Computed values

Compound	Symmetry	Theory	Remark	Calculated E_gap [eV]	measured
Mg3Ti2O7	Cmc2_1, orthorhombic	r²SCAN	-	3.35	-
Mo2SeS3	P3m1	TASK	-	0.83	Mo2SeS3 (alloy, P63/mmc): optical gap = 1.79 eV (1 layer, photoluminescence)
Sr(N3)2	Fddd, orthorhombic	an optimally tuned hybrid with spin-orbit coupling	-	6.73	-
CdAlSbTe	Pca2_1, orthorhombic	HSE	-	1.84	-
Sc4O4TeS2	Amm2, orthorhombic	HSE	-	1.21	-
MgIr2Be2	P4/mbm, tetragonal	r²SCAN	-	0.00	-
AgCuZnSiTe4	I-4, tetragonal	HSE	-	1.01	-
Rb2PtC2	P-3m1, trigonal	r²SCAN	-	1.24	-
ordered Mg0.2Hg0.8S	I-4, tetragonal	r2SCAN+rVV10	-	0.56	-
TmGaO3	Pnma	DD-RSH-CAM	4f levels left out	7.07	-
SrMnAsF	P4/nmm, tetragonal	HSE	-	1.85	-
Cr3Te2S2	C2/m, monoclinic	r²SCAN	-	0.00	-
Ba4Nb2O9	P-3c1, trigonal	HSE	-	4.98	-
Hg2ZnS3	Imm2, orthorhombic	DD-RSH-CAM with spin-orbit coupling	-	1.37	-
L12 Ti3Al	Pm-3m	r²SCAN	-	0.00	Ti3Al (P63/mmc): band gap = 0 eV (metallic, no gap)
wurtzite ZnS	P63mc	DD-RSH-CAM with spin-orbit coupling	-	4.12	band gap = 3.91 eV (2H, 2 K, gap at Gamma)
Ni2In3	P-3m1, trigonal	r²SCAN	-	0.00	-
Cu3SiO4	I-42m, tetragonal	r2SCAN+U	-	0.36	-
Sb3O4Cl	P2/c, monoclinic	HSE	-	3.81	-
monoclinic Nb12O29	-	r2SCANh	-	0.00	-
Nb2SbO6F	Imma, orthorhombic	HSE	-	3.08	-
Tl2MgSiTe4	I-42m	HSE	-	1.15	-
La3SbO3	C2/m, monoclinic	r2SCANh	-	1.44	-
half-Heusler MgAuSn	F-43m	GGA-PBEsol	-	0.00	-